Computed values

LDA predicts that tetragonal ordered In₀.₂₅Ga₀.₅Al₀.₂₅As (I-42m, tetragonal) has a mean atomic volume of 23.5 Å³ per atom. LDA predicts that CsCl-type CuY has a mean atomic volume of 19.1 Å³ per atom. When Ti2N (P42/mnm) is measured, the volume is 12.37 Å³/atom (diffraction). PBEsol gives ε-dititanium nitride a mean atomic volume of 12.0 Å³ per atom. When NbRh (P4/mmm) is measured, the volume is 15.38 Å³/atom (diffraction). r2SCAN gives hexagonal intermetallic NbRh (P6₃/mmc, hexagonal) a mean atomic volume of 17.8 Å³ per atom. MEAM (force field) predicts that γ-TiAl (P4/mmm) (-1% uniaxial strain along [110]) has a mean atomic volume of 16.5 Å³ per atom. PBEsol gives RuPtAgTi (F-43m) a mean atomic volume of 15.0 Å³ per atom. Measurements on unstrained PdTe2 (P-3m1) find a volume of 23.90 Å³/atom (113 K, diffraction). WC gives PdTe2 (P-3m1) (-4.5% uniaxial strain along [11-20]) a mean atomic volume of 24.3 Å³ per atom. r2SCAN predicts that PtCu3 (Pm-3m) (at 12 GPa) has a mean atomic volume of 11.8 Å³ per atom.